Computed values

BaAgPb (Cmcm) by DFT (PBEsol) → lattice parameter a 4.922 Å, b 8.587 Å, c-axis length 9.032 Å, calculated density 7.872 g cm⁻³, average nearest-neighbor distance ⟨d$_{NN}$⟩ 3.111 Å, avg. distance from Ag to its 3 NNs 2.852 Å
LiLa2MoO6 (P21/c) by hybrid DFT (HSE06) → lattice parameter a 5.584 Å, b 5.702 Å, c-axis length 9.632 Å [experiment: a = 5.594, b = 5.692 Å (299.7 K, neutron powder diffraction, on the paper's own axes)]